First-principles data

Formula & Symmetry & System & Functional & Remark & Top optical phonon [cm-1] & experiment \\
\hline
CdZn4Se4Te & R3m & ε_biax = -1.6% in the (11-20) plane & Stillinger-Weber (force field) & without LO-TO splitting & 332 & - \\
Ga3As2Sb & Cmc2_1 & - & DFT-PBEsol & without LO-TO splitting & 256 & - \\
PdAl & Pmmn & - & EAM (force field) & doubtful: it relaxed to a cell whose proportions differ from the given one's by over 8%; without LO-TO splitting & 283 & - \\
chalcopyrite LiInS2 & I-42d & - & DFT-r2SCAN & without LO-TO splitting & 373 & LiInS2 (Pna21): highest zone-centre phonon 400.4 cm⁻¹ (single crystal, polarized infrared reflectivity fit) \\